MgNi2Sb [Fm-3m], (331) surface, no spin by DFT (r2SCAN) (remark: perhaps lowered by a distortion) → surface energy 0.87 J m⁻²
CoBe35Se36 [#1] by DFT (r2SCAN) → density ρ 4.07 g/cm³, energy relative to competing phases 98 meV/atom, E_coh 4.00 eV/atom
FeRbF4 [#123] by r2SCAN+U → maximum atomic magnetic moment μ_max 4.03 Bohr magnetons, μ_0M 0.00 T, energy advantage of parallel spin alignment over the best alternative arrangement -116 meV per magnetic atom
In11PdZn12Ag12Se36 [#8] by r2SCAN+rVV10 → V/N 25.6 Å³/atom
Ag2CdSnSe2S2 [C2] by r2SCAN+rVV10 → magnetic moment 0.00 μB per atom
HgAg2SiSe4 [#82] by TASK → computed difference between the minimum direct gap and the fundamental gap with the TASK functional 0.14 eV
CaCo3O13P3 [#11] by r2SCAN+U → V/N 11.7 Å³/atom
(100)-oriented NbTiO4 surface [#65], slab: large by RPBE → CO adsorption energy (RPBE) -0.16 eV
SnPbTl8Te6 [#87] by the study of doping limits (r2SCAN+rVV10, against HSE06's band edges) → n-type dopability limit below the conduction-band minimum (CBM) 0.46 eV, lowest Fermi level attainable by p-type doping, referenced to the VBM -0.16 eV
BaSb2B2O7 [#155] by DFT (r2SCAN) → formation energy -2.26 eV/atom
GaSc2Te [#63] by DFT (PBEsol) → formation energy -0.95 eV/atom
Ca6Pb5 [Ibam] by r2SCAN+rVV10 → computed bandgap 0.00 eV
Co2Sc3Si3 [#63] by DFT (r2SCAN) → bulk modulus B_0 126 GPa
(111)-oriented Be2Nd2GeO7 surface [#113] by DFT (r2SCAN) → surface energy 1.58 J m⁻²
AgBO2 [#9], Ni replacing B by the study of a defect (r2SCAN, along one configuration coordinate) → full width at half-maximum (FWHM) of the defect-related PL band at 300 K 0.52 eV, defect electron-phonon coupling strength (Huang-Rhys S) 10.1
Re2MoTi [#225] by DFT (r2SCAN) → surface energy γ of the lowest-energy face in its most stable termination 3.27 J m⁻², work function of the most stable termination of the lowest-energy surface 4.75 eV
AlSrSiN3 [#4] by hybrid DFT (HSE06) → magnetic moment 0.00 μB per atom
(130)-oriented Ga9Ni2Ca3 surface [#71], without spin polarization by DFT (r2SCAN) → surface energy 1.00 J m⁻²
SnC6P2H18Cl4 [P21/c] by r2SCAN+rVV10 → rigidity modulus 6 GPa, modulus of elasticity 15 GPa
La3N2 [#12] by r2SCAN+rVV10 (remark: the magnetic order is undecided) → magnetic moment 0.26 μB per atom
monoclinic GeAs by r2SCAN+D4 → V/N 23.8 Å³/atom
Cr12SrBa17S36 [#5] by hybrid DFT (HSE06) → formation energy -1.73 eV/atom
half-Heusler TiPtSn [F-43m] by r2SCAN+rVV10 → V/N 19.6 Å³/atom; vs lab value: volume 19.48 Å³/atom (diffraction)
(103)-oriented Sc3SeS2 surface [#71] by r2SCAN+rVV10 → surface energy 0.71 J m⁻²
Ba2CuS3 [Pnma] by DFT (r2SCAN) → V/N 26.2 Å³/atom
AlScTe3 [#36] by rev-vdW-DF2 → formation energy -0.83 eV/atom
Al8In7Zn8BiO32 [#12] by r2SCANh → computed bandgap 2.86 eV
GeTa3Te6 [Pnma] by r2SCAN+rVV10 → rigidity modulus 25 GPa, modulus of elasticity 63 GPa
(201)-oriented Cd3SrO4 surface [#65] by r2SCAN+rVV10 → electron affinity at the semilocal level 3.88 eV, semi-local DFT ionization potential (IP) 4.54 eV
CaPt2Al2 [I4/mmm] by DFT (r2SCAN) → density ρ 8.62 g/cm³, energy relative to competing phases -25 meV/atom, E_coh 5.24 eV/atom, D(E_F) 0.39 per eV per atom
ZnBaAsF [#129] by r2SCAN+rVV10 → density ρ 5.85 g/cm³, energy relative to competing phases -30 meV/atom, E_coh 4.11 eV/atom
Mg3Rb4F10 [#139] by DFT (r2SCAN) → computed E_g (direct) 7.74 eV